GGA-PBEsol predicts that Pt₅InSi in No. 123 has a computed bandgap of 0.00 eV. rSCAN predicts that orthorhombic KNbO₃ (applied [100]–[010] shear of +0.75%) has an energy difference ΔE with respect to the unstrained lattice of 0.095 meV per atom and a shear stress component of 0.717 GPa. MACE-MPA-0 (machine-learned potential) gives TiTaNb4N6 in P3m1 a heat of formation of -1.15 eV/atom. HSEsol gives Ga₂NAs in No. 156 a computed bandgap of 0.00 eV. rev-vdW-DF2 gives PbZnS2 in P3m1 a computed lowest direct bandgap of 1.404 eV. GFN1-xTB (tight binding) gives InN in No. 216 a transverse sound velocity vt of the polycrystalline aggregate of 2.232 km s⁻¹ and a Debye temperature (elastic) of 287.4 K. In experiments on InN (wurtzite, P63mc), the Debye temperature is 660 K (calorimetric, calorimetry). PET-OMat-S+D3(BJ) (machine-learned potential) predicts that Cs₂PbGeI₆ in No. 225 has a V/N of 45.4 Å3/atom. GGA-PBE predicts that K₂TaNbO₆ in No. 160 ((0001) biaxial strain, ε = +0.75%) has an energy difference ΔE with respect to the unstrained lattice of 1.086 meV per atom and a ⟨σ∥⟩ (tension positive) of 2.019 GPa. GGA-PBEsol predicts that InGaN2 in P-4m2 (+4.5% uniaxial strain along [001], other dimensions held) has a lowest zone-center optical phonon frequency (negative if imaginary) of 141.0 cm^-1. r²SCAN predicts that BaPbZr₂O₆ in No. 123 has a heat of formation of -3.18 eV/atom. GGA-PBE gives Pb₂HfTiO₆ in No. 25 ((001) biaxial strain, ε∥ = -3%, ε⊥ = 0) an energy difference ΔE with respect to the unstrained lattice of 27.78 meV per atom and a ⟨σ∥⟩ (tension positive) of -10.99 GPa. GGA-PBE predicts that Ga₅AlN₆ in No. 8 ((001) biaxial strain, ε = -2.4%) has a distance from Al to its farthest first-shell neighbor of 1.909 Å and an out-of-plane strain normal to (001) of 1.107 %. r²SCAN predicts that FePt in R-3m has a net magnetic moment μ of 1.66 Bohr magnetons per atom. As measured, FePt (P4/mmm) has a saturation moment per atom of 1.7 μB (magnetization). PBE0@PBE gives In2GaAlN4 in Pm (+1% biaxial strain in the (010) plane) a computed lowest direct bandgap of 2.360 eV. GGA-PBE predicts that a nanosheet of GeAs₂STe₃ (remark: doubtful) has a VBM depth below vacuum of 4.38 eV. MACE-MPA-0 (machine-learned potential) predicts that YAg₂ in No. 139 has a V/N of 21.8 Å3/atom. PET-MAD-S 1.6 (machine-learned potential) predicts that Sr₂MgWO₆ in No. 127 has a V/N of 12.7 Å3/atom. GGA-PBE gives MgHfSi₂O₇ in No. 5 ((010) biaxial strain, ε = +1.2%) an effective mass of electrons of 0.56 m₀. LDA gives anti-CdI2-type Ti2O in P-3m1 (+1.5% biaxial strain in the (0001) plane) a V/N of 11.8 Å3/atom. rSCAN predicts that ordered Ta₀.₅Nb₀.₅N in No. 12 ((001) biaxial strain, ε = -3%) has a computed bandgap of 0.00 eV. vdW-DF predicts that Mo₃ReS₈ in No. 44 ((010) biaxial strain, ε = -0.5%) has a DOS near EF (about ±0.4 eV) of 0.279 states/eV per atom, an energy difference ΔE with respect to the unstrained lattice of 0.505 meV per atom and a ⟨σ∥⟩ (tension positive) of -0.809 GPa. GGA-PBEsol predicts that ordered TiSi₀.₅Ge₀.₅ in No. 12 ((010) biaxial strain, ε = -2.4%) has a V/N of 14.5 Å3/atom. GGA-PBEsol predicts that In₂NSb in No. 115 has a heat of formation of 0.25 eV/atom. LAK gives HfSnO4 in R-3m a hole effective mass (harmonic mean over directions) of 1.126 m₀.